Computed values

- ordered In0.375Ga0.625As (R3m): PET-OMAD-S (machine-learned potential) mean κ_lat (T = 300 K) 11.95 W/m·K, lattice thermal conductivity κ⊥ (normal to c) at 300 K 13.39 W/m·K, κL along the c axis at 300 K 9.065 W/m·K, isotopically pure lattice thermal conductivity κ_pure at 300 K, averaged over x, y and z 12.03 W/m·K
- Pd2PtSe6 (R-3): PET-OMat-S (machine-learned potential) (remark: doubtful: it includes the strain energy of another functional's geometry) formation energy -0.32 eV atom⁻¹
- HfPt2S4Se2 (P-3m1): BEEF-vdW (remark: doubtful: it relaxed to a cell whose proportions differ from the given one's by over 8%) calculated smallest direct gap 1.299 eV
- B3N2As (I-4m2), under 2.5 GPa: r²SCAN volumetric strain -0.950 %
- ordered VS1.5Se0.5 (Pm), at the lattice parameters of Mo2S3Se: rVV10 density of states N(E) averaged over approximately EF ± 0.2 eV 0.435 states/eV per atom, degree of spin polarisation around EF -60.62 %, largest atomic spin magnetic moment 0.839 Bohr magnetons
- Ta4NiCo (I422), uniaxially strained by +1.5% along [001]: r²SCAN a 6.111 Å, c 4.976 Å, crystallographic density Dx 15.04 g/cm³, ⟨dNN⟩ 2.570 Å, shortest bond length from Co to its first coordination sphere 2.488 Å, longest Co–neighbour distance in the first coordination sphere 2.610 Å
- BaLaTi2O5 (P4/mmm): r²SCAN phonon-limited basal-plane resistivity at 300 K 39.12 μΩ cm, ρc (phonon-limited, 300 K) 162.8 μΩ cm, electron-phonon interaction constant lambda 0.508, electronic mean free path ℓ at 300 K 4.694 nm
- GaAlS3 (Cc), +0.5% uniaxial strain along [001]: r²SCAN lowest ω_opt(Γ) (< 0 if imaginary) 83.28 cm^-1, ε∞ (isotropic average) 4.943, direction-averaged n(0) 2.223
- W3MoS2Se6 (P3m1), ε_biax = +0.75% in the (0001) plane: HSE06+D3(BJ) atomic volume 18.6 Å³/atom
- Pd2MgCu3 (P4/mmm): HSE atomic volume 14.1 Å³/atom
- Co4Hf3V (Im-3m): HSE bulk modulus K 138 GPa
- Sr2BiSbO6 (R-3), under 2 GPa: GGA-PBEsol (remark: without LO-TO splitting) highest Γ-point phonon frequency 669 cm^-1
- pyrite-type PbO2, +4.5% [110]/[001] shear strain: PET-MAD-S 1.6+D3(BJ) (machine-learned potential) (remark: without LO-TO splitting) highest Γ-point phonon frequency 565 cm^-1; vs observed: unstrained PbO2 (P42/mnm): highest zone-centre phonon = 653 cm⁻¹ (Raman)
- Na2CaPbBr6 (R3): vdW-DF (remark: without LO-TO splitting) highest Γ-point phonon frequency 174 cm^-1
- NiAlO3 (R-3): r²SCAN crystallographic density Dx 5.045 g/cm³, ⟨dNN⟩ 1.874 Å, a 4.831 Å, c 13.06 Å, mean Ni-site bond distance (CN = 6) 1.954 Å
- TiNb3C2P2 (P3m1): MACE-MPA-0 (machine-learned potential) formation energy -0.87 eV atom⁻¹
- Hf2CrN3 (Immm), ε_biax = -0.75% in the (001) plane: HSE density of states N(E) averaged over approximately EF ± 0.2 eV 0.169 states/eV per atom, degree of spin polarisation around EF -11.46 %, largest atomic spin magnetic moment 2.916 Bohr magnetons, strain energy 2.030 meV/atom, direction-averaged in-plane stress σip (positive for tension) -4.090 GPa
- Tl2ZrCl4IBr (Cm), +3% biaxial strain in the (001) plane: r²SCAN lowest ω_opt(Γ) (< 0 if imaginary) 11.07 cm^-1, ε∞ (isotropic average) 3.850, direction-averaged n(0) 1.962
- LaBiO2Br2 (P4mm): PET-OMAD-S (machine-learned potential) (remark: doubtful: it relaxed to a cell whose proportions differ from the given one's by over 8%; without LO-TO splitting) highest Γ-point phonon frequency 483 cm^-1
- LiTiRhSi (F-43m): TASK me* 0.73 m_e
- In2AlNSb2 (P3m1), under 6 GPa: r²SCAN volumetric strain -8.462 %
- Bi4As2Se3 (P-3m1): PBEsol+D3(BJ) formation energy -0.21 eV atom⁻¹
- W2CuRh (Pmm2): r²SCAN atomic volume 14.2 Å³/atom
- K2MgSnSe4 (I-4): r²SCAN me* 0.37 m_e